Simulation summary

Cd1 Mg2 O6 Zn3 (space group P1) by r2SCAN → formation energy from the elements -1.94 eV atom⁻¹
Rh3 Zn1 (space group I4/mmm) by r2SCAN → in-plane ρ0 × λ (⊥ c) 10.22 10⁻¹⁶ Ω m², ρλ figure of merit for c-axis transport 14.09 10⁻¹⁶ Ω m²
Al2 As3 In2 P1 (space group P3m1), under biaxial strain of -1.2% in the (10-10) plane by PBEsol → energy difference ΔE with respect to the unstrained lattice 2.895 meV per atom, ⟨σ∥⟩ (tension positive) -1.578 GPa
Y2C electride (space group R-3m), shear strain of +3% between the [11-20] and [1-100] directions by r2SCAN (remark: without LO-TO splitting) → highest phonon wavenumber at q = 0 (without LO–TO splitting) 405 cm⁻¹
Cd3 S1 Se2 (space group Cmc21) by LDA → calculated VBM–CBM gap 0.59 eV
Cd5 Se4 Te1 (space group R3m) by r2SCAN-L → calculated VBM–CBM gap 0.33 eV; vs observed: CdSe0.8Te0.2 (alloy, P63mc): band gap 1.56 eV (film, optical absorption)
Sn1 Ti2 (space group P63/mmc), under 8 GPa pressure by PBEsol → lowest zone-centre optic mode frequency (negative when imaginary) 65.62 cm⁻¹
Al1 N2 Sc1 (space group P4/mmm), under 6 GPa pressure by PBEsol → calculated VBM–CBM gap 0.55 eV
Br1 N1 Ti1 (space group R-3m), at the lattice parameters of ZrNBr by DD-r2SCANH+SOC → calculated minimum vertical band gap 2.511 eV
ZrTeSe4 (space group C2/m) by HSE06+D3(BJ) → calculated minimum vertical band gap 0.796 eV, harmonic average of the effective mass of holes over crystal directions 0.145 mₑ
AuPt2Zn (space group P4/mmm) by WC → calculated VBM–CBM gap 0.00 eV
Bi1 In1 O4 (space group P2/c), at the lattice parameters of YBiO4 by r2SCAN → average nearest-neighbor distance 2.102 angstrom, average distance from the In site to its 8 nearest neighbors 2.419 angstrom
Ge1 Nb1 V4 (space group Cmmm) by revTPSS (remark: doubtful: it includes the strain energy of another functional's geometry) → formation energy from the elements -0.18 eV atom⁻¹
Ba1 Pt2 (space group Fd-3m) by HSE06 → N(E) within ~0.2 eV of EF 0.360 states/eV per atom
orthorhombic SiSe2 (space group Ibam), at 1 GPa by rev-vdW-DF2 → average volume per atom 25.9 Å^3/atom; vs observed: SiSe2 (Ibam) at ambient pressure: volume 28.25 Å³/atom (diffraction)
Co1 Cr1 Fe1 Pb1 (space group F-43m) by HSE06 (remark: doubtful: the cells may be in different spin or electronic states, so their differences needn't come from the stated change) → N(E) within ~0.2 eV of EF 0.251 states/eV per atom, spin polarization near the Fermi level 53.95 %, max. atomic spin moment ms 3.702 Bohr magnetons